Calculated properties

## LaYScAlO6 in R3, -1% uniaxial strain along [11-20]
PET-MAD-S 1.6+D3(BJ) (machine-learned potential) results
volume: 12.3 Å³/atom

## TiVFeCo in F-43m, +0.8% biaxial strain in the (001) plane
r2SCAN meta-GGA results
remark: doubtful
net moment: 0.43 μB/atom

## MnHgF2 in #12
PBEsol+DMFT results
largest lasting moment of a d shell in the paramagnet: 4.924 μB
largest instantaneous moment of a d shell: 4.931 μB

## Mg2ZrAu2Ga2 in R-3m
DFT (PBEsol) results
density of states within about 0.2 eV of the Fermi level: 0.408 states/eV per atom

## Ni6Al in R-3
r2SCAN meta-GGA results
volume: 10.9 Å³/atom

## As3TeS2 in P-3m1
r²SCAN+D3(BJ) results
density: 5.053 g/cm³
mean distance to the nearest neighbour: 2.611 Å
lattice constant a: 3.730 Å
lattice constant c: 22.71 Å
mean distance from the As site to its first shell of neighbours: 2.633 Å

## Fe6CoPt2Mn in #99
SevenNet-0 (machine-learned potential) results
lowest optical phonon at the zone centre (negative if imaginary): 55.33 cm⁻¹

## ordered Sn0.375Ge0.3125Si0.3125 in #156, ε_biax = +1% in the (0001) plane
r2SCAN meta-GGA results
lattice constant a: 4.234 Å
lattice constant c: 27.47 Å
density: 4.733 g/cm³
mean distance to the nearest neighbour: 2.540 Å
shortest distance from Si to its first shell of neighbours: 2.378 Å
longest distance from Si to its first shell of neighbours: 2.626 Å

## La3Zn2Hg4 in #12
DFT (PBEsol) results
density of states within about 0.2 eV of the Fermi level: 0.742 states/eV per atom

## AgSbO2 in #166
r²SCAN+D3(BJ) results
energy of formation: -0.34 eV/atom

## CoNi in #51, at 20 GPa
PET-OMat-S (machine-learned potential) results
volume: 9.8 Å³/atom

## C5FeO5 in #15, at 4 GPa
DFT-LDA results
remark: doubtful
hole mass (harmonic mean over directions): 4.913 m_e

## C7H5NS5 in #2
HISS results
theoretical band gap: 1.98 eV

## Ti3NbCoAl5 in #99, -1% strain applied along the [001] axis
DFT (PBEsol) results
density of states within about 0.2 eV of the Fermi level: 0.738 states/eV per atom
energy relative to the unstrained cell: 0.793 meV/atom
uniaxial stress, positive in tension: -1.538 GPa

## Nb5Cr4 in #139
DFT (PBEsol) results
volume: 14.7 Å³/atom

## CaIrSn2 in #63
r2SCAN meta-GGA results
density of states within about 0.2 eV of the Fermi level: 0.348 states/eV per atom

## NbSTe in #216
DFT (PBEsol) results
density: 5.860 g/cm³
mean distance to the nearest neighbour: 2.571 Å
lattice constant a: 10.46 Å
mean distance from the Nb site to its 6 nearest neighbours: 2.649 Å

## TaNbW2C3 in #160
DFT (PBEsol) results
energy of formation: -0.25 eV/atom

## WReS2Te2 in P-3m1
rev-vdW-DF2 results
volume: 21.0 Å³/atom

## CuScTe2 in #115
HSE06+D3(BJ) results
remark: doubtful: it includes the strain energy of another functional's geometry
energy of formation: -0.79 eV/atom

## Hf3Ti2In3 in #71
HSE06 hybrid DFT results
theoretical band gap: 0.00 eV

## arsenic pentachloride in #12, at 2 GPa
r²SCAN+D3(BJ) results
volume: 23.7 Å³/atom

## IrIn4 in #229, constrained to the FeIn4 lattice
HSE06 hybrid DFT results
theoretical band gap: 0.00 eV

## tetragonal Heusler Rh2CoSb
HSE06 hybrid DFT results
density of states within about 0.2 eV of the Fermi level: 0.249 states/eV per atom
spin polarisation near the Fermi level: -6.08 %
largest spin moment on one atom: 2.319 μB
measured: ordered moment 1.95 μB (single crystal, for Co, 25 K, XMCD sum rules)